Computed values

S-decorated O vacancy near the interface of amorphous Al2O3 on amorphous InGaZnO4, 6.4 angstroms inside the InGaZnO4 (amorphous) from interface 1
functional: HSE06
remark: one site in one model; the glass itself may hold the carrier; its depth differs with its charge; this method missed its lab check
(+3/+2) charge transition level above the VBM of amorphous InGaZnO4: 0.66 eV
(+2/0) charge transition level above the VBM of amorphous InGaZnO4: 2.15 eV

gas-phase reaction [LuI3]2 → 2 LuI3
functional: ωB97M(2)//PBE0-D3(BJ)
remark: not checked against measurements
dissociation enthalpy at 298 K: 212.1 kJ mol⁻¹

SnRhZr (P-62c)
functional: r2SCAN
a-axis length: 7.353 Å
lattice parameter c: 7.300 Å
measured: a = 7.342, c = 7.218 Å (X-ray diffraction)

TiO2 in the rutile structure with Ti partially replaced by La and Sb (1 and 1, respectively, in 8 formula units), minimum-energy configuration among those examined, symmetry C2, at zero applied stress
functional: DD-PBE0 on r2SCAN+rVV10 geometries
remark: not checked against measurements; the rutile cell is partly reconstructed; functionals give different forms of the rutile cell
theoretical band-gap energy: 3.86 eV

Al(CH3)3* dissociation into Al(CH3)2* and CH3* on the Al/Ir-terminated IrAl(110) surface
functional: harmonic transition-state theory on RPBE//rev-vdW-DF2
remark: the path may not begin at the reactant's pose; no saddle was found on the path
common logarithm of the rate constant of the back reaction in s⁻¹ per site, at 300 °C and unit coverages: 10.8
log10 of the reactive sticking coefficient at 300 °C: 0.0

unsupported 8-cation-layer HfO2 (100) slab cleaved from the monoclinic P21/c phase, unpassivated
functional: one-shot HSE06 on r2SCAN+rVV10 orbitals and geometries
remark: not checked against measurements
specific surface energy (mean of both faces): 1.82 J m⁻²
energy with respect to the bulk monoclinic (P21/c) phase: 387.4 meV per cation

bare W(100), one impact of a neutral 15 eV He atom, incident along the normal, on a line that passes 1.45 Å from W at the top and 1.70 Å from W at the top, slab at 0 K, depths below the host's highest atom, negative above it
functional: r2SCAN molecular dynamics
remark: one trajectory, not a mean
distance of the incident particle from the nearest target atom 17 fs into the simulation: 1.20 Å
distance of the incident particle from the nearest target atom 18.9 fs into the simulation: 1.33 Å
distance of the incident particle from the nearest target atom 27.5 fs into the simulation: 1.74 Å
distance of the incident particle from the nearest target atom 33.5 fs into the simulation: 1.97 Å
distance of the incident particle from the nearest target atom 41.7 fs into the simulation: 2.53 Å
distance of the incident particle from the nearest target atom 47 fs into the simulation: 3.52 Å

the gas-phase reaction Al(EtCp)(CH3)2 → Al(EtCp)(CH3) + CH3
functional: CCSD(T)//PBE0-D3(BJ)
remark: not checked against measurements
reaction enthalpy at 298 K: 321.2 kJ mol⁻¹

InNi2Lu2 (Cmmm), relaxed using the r2SCAN functional, c the shortest axis and b the longest
functional: HSE06 + Boltzmann transport with a constant mean free path
remark: not checked against measurements
Δρ_⊥/ρ_0 (orbital, averaged over three axes, Bλ = 100 T·nm): 2.2 %
Δρ_⊥/ρ_0 (orbital, averaged over three axes, Bλ = 1000 T·nm): 48 %
orbital Δρ_∥/ρ_0 averaged over three axes at Bℓ = 100 T·nm: 0.73 %
orbital Δρ_∥/ρ_0 averaged over three axes at Bℓ = 1000 T·nm: 15 %

clean AlN(10-10) surface with an adsorbed Mo_2 cluster, lowest-energy 3D or upright configuration
functional: r2SCAN+rVV10
shortest Mo-Mo distance in the cluster: 2.05 Å
nearest-neighbor distance to a surface N atom: 2.34 Å
net Bader charge of the cluster: 0.31 e
net spin magnetization of the cluster by Hirshfeld partitioning: 0.8 μB
adhesion energy relative to the free cluster frozen in its supported geometry (positive = bound): 2.30 eV

Si–H bond cleavage in SiH3-H by OH⁻ in aqueous solution, microsolvated by 3 extra waters, 1 mol/L etchant, associative route
functional: ωB97M-V/SMD//B3LYP-D4
remark: this method missed its lab check
G(reactant complex) − G(separated reactants) at 25 °C: 27.6 kJ mol⁻¹
ΔG_TS1 relative to the sum of the isolated reactants (Si–O bond making, T = 25 °C): 51.2 kJ mol⁻¹
free-energy difference at 25 °C (first intermediate, an adduct, minus separated reactants): 36.5 kJ mol⁻¹
relative free energy of TS2 at 25 °C (Si-H cleavage, separated reactants taken as zero): 65.7 kJ mol⁻¹
Gibbs free energy of the second intermediate (bond cleaved, new group on the central atom) relative to the separated reactants at 25 °C: 45.2 kJ mol⁻¹
ΔG(TS3, H transfer) vs. separated reactants at 25 °C: 47.7 kJ mol⁻¹

gas-phase dissociative ionization e⁻ + SnMe3(O2CH) → SnMe3 + O2CH⁺ (rearranged) + 2 e⁻
functional: PBE0-D3(BJ)//ωB97X-D3(BJ)
remark: not checked against measurements
thermodynamic threshold energy at 0 K: 11.72 eV

defective SrTiO3 in the perovskite structure with 2 H_int and 1 strontium vacancy per 8-formula-unit cell, lowest-energy ordering sampled, stress-free Pm structure
functional: DD-PBE0 on r2SCAN+rVV10 geometries
remark: not checked against measurements
theoretical band-gap energy: 3.63 eV

GaN with 33.3% cation-site Y doping in the layered-hexagonal (h-BN-type) phase, layers held planar, stress-free, Ga32Y16N48 SQS supercell, one configuration
functional: r2SCAN+rVV10
remark: the same calculation in HSE06 missed its lab check
theoretical band-gap energy (counting any defect levels): 1.54 eV

In4AsP3 (P-43m), N_P defect, ordered alloy
functional: DD-RSH-CAM
d_NN(N–In) at q = 0: 2.24 Å
distance of the N atom from the lattice site, charge 0: 0.00 Å

F on O's site in amorphous In-Zn oxide (In:Zn = 5:1), at an O site originally bonded to In at 2.06 Å, In at 2.13 Å, In at 2.24 Å
functional: HSE06
remark: a learned potential made the glass; not checked against measurements; one site in one model
V_O filling energy per ½F2 (charge 0 vacant, +1 occupied, ε_F at the CBM, negative if energy is released): -4.89 eV